Calculated properties

Compound & Symmetry & System & Theory & Remark & Result & experiment \\
\hline
ZrSeS & Imma, #74 & - & r2SCAN+rVV10 & - & cell volume per atom 25 A^3/atom & - \\
RhCuAl2 & Fm-3m & - & r2SCAN & - & cell volume per atom 13 A^3/atom & - \\
MgBeTe2 & I-42d, #122 & - & HSE06 with spin-orbit coupling where it matters, averaged at 300 K, over all directions & - & direction-averaged hole mass from HSE06 0.62 m₀ & - \\
Na2NiPt2Si3 & P3m1, #156 & - & RPA on RPBE's orbitals, for r2SCAN+rVV10's lowest face & - & γ_RPA 0.24 J m⁻² & - \\
CsNaCa2Re2O10 & P21/m & - & r2SCAN & - & calculated band gap 2.2 eV & - \\
Ti3Si5Sb & Pmmn, #59 & - & r2SCAN & - & bulk modulus K 130 GPa & - \\
NbMnCo2 & Fm-3m & (110) surface & r2SCAN & - & workfunction 4.6 eV & - \\
Ca2GaTaO6 & P21/c & - & HSE06 & - & cell volume per atom 11 A^3/atom & - \\
HgW2S4 & R32, #155 & - & r2SCAN+rVV10 & - & magnetization M 0.0 μB/atom & - \\
Rh2BiSb & P21/m, #11 & - & r2SCAN+rVV10 & - & cell volume per atom 20 A^3/atom & - \\
PdIn & Pm-3m, #221 & - & r2SCAN & - & magnetization M 0.0 μB/atom & - \\
Sc5Te8 & C2/m, #12 & - & r2SCAN+rVV10 & - & cell volume per atom 30 A^3/atom & - \\
Pa3AsN4 & Cmcm, #63 & temperature: 1600 & PET-MAD corrected by r2SCAN, by classical dynamics & - & mean CLTE, 300 K to 1600 K (MD, DFT-corrected potential) 9.0 10⁻⁶/K & - \\
Pt6Cu5As & Immm, #71 & - & r2SCAN & - & density 15.72 g/cm3; energy above the convex hull of competing phases 35 meV atom⁻¹; atomization energy per atom 4.90 eV/atom; Fermi-level density of states 0.37 per eV per atom & - \\
(10-1)-oriented Ti3SnO8 surface & P2, #3 & - & r2SCAN+rVV10 & a learned potential puts a cut that couldn't be used 0.43 J/m² lower & χ (semilocal DFT) 5.77 eV; semilocal ionisation potential IP = E_vac − EV 8.64 eV & - \\
Tl2SrTe2 & P-3m1, #164 & - & the study of doping limits (r2SCAN+rVV10, against HSE06's band edges) & - & upper limit of the Fermi level under n-type doping, measured down from the CBM 0.46 eV; E_pin(p-type) − E_VBM -0.36 eV & - \\
NaZn3GaS5 & P212121, #19 & - & r2SCAN+rVV10 & - & calculated band gap 2.7 eV & - \\
Y2CuO4 & Cmce & - & r2SCAN+U+rVV10 & - & maximum local magnetic moment 0.57 μB; spontaneous magnetization 0.00 T; FM stabilisation energy against the most favourable competing order -159 meV per magnetic atom & - \\
LiAlSiTe4 & I-4, #82 & - & HSE06 & - & calculated direct gap Eg^dir 2.68 eV; calculated band gap with SOC 1.89 eV & - \\
Pb2HfO6 & Pbcn, #60 & - & r2SCAN+rVV10 & - & density 9.74 g/cm3; energy above the convex hull of competing phases 19 meV atom⁻¹; atomization energy per atom 5.29 eV/atom & - \\
Ra7Ba25O32 & Pm-3m, #221 & - & r2SCAN & - & density 6.58 g/cm3; energy above the convex hull of competing phases 7 meV atom⁻¹; atomization energy per atom 5.08 eV/atom & - \\
ScSiSe & P4/nmm, #129 & - & r2SCAN+rVV10 & - & calculated band gap 0.0 eV & - \\
KPtGa6 & P4/mmm, #123 & - & r2SCAN & - & density 6.85 g/cm3; energy above the convex hull of competing phases 12 meV atom⁻¹; atomization energy per atom 3.31 eV/atom; Fermi-level density of states 0.28 per eV per atom & - \\
Mg12SbTe10I & Pmm2, #25 & - & r2SCAN+rVV10 & - & cell volume per atom 33 A^3/atom & - \\
RuInGa2 & P42/mnm, #136 & - & r2SCAN+rVV10 & - & bulk modulus K 113 GPa & - \\
MgZn3O4 & P-43m, #215 & - & r2SCAN & - & ΔHf -1.9 eV/atom & - \\
B2 ScPt & - & - & r2SCAN & - & ΔHf -1.3 eV/atom & formation enthalpy = -209.6 kJ/mol \\
full-Heusler Fe2TaGa & - & - & r2SCAN & - & magnetization M 0.0 μB/atom & - \\
Ir & Cm, #8 & no spin & r2SCAN & - & density 20.71 g/cm3; atomization energy per atom 6.90 eV/atom; Fermi-level density of states 0.911 per eV per atom & Ir (fcc, Fm-3m): density = 22.4 g/cm³ (293 K), cohesive energy = 160 kcal/mol (heat of sublimation) \\
AlF3 & P21/m & - & r2SCAN & - & density 2.59 g/cm3; energy above the convex hull of competing phases 31 meV atom⁻¹; atomization energy per atom 5.40 eV/atom & AlF3 (R-3c): cohesive energy = 2067.5 kJ/mol, or 5.3571 eV per atom (298.15 K, enthalpy of atomisation at 298 K); AlF3 (trigonal, R-3c): density = 3.1 g/cm³ \\
RbK2Sc9Te12 & C2/m, #12 & - & r2SCAN+rVV10 & - & density 5.02 g/cm3; energy above the convex hull of competing phases 1 meV atom⁻¹; atomization energy per atom 4.37 eV/atom; Fermi-level density of states 0.36 per eV per atom & - \\
CaY2O4 & Fd-3m, #227 & interstitial H atom (H_i) & derived from the study of a defect (r2SCAN, against HSE06's band edges), and from the study of self-trapping (r2SCAN, with the carrier's self-interaction removed) & - & energy cost of replacing a hole with a proton -1.27 eV & - \\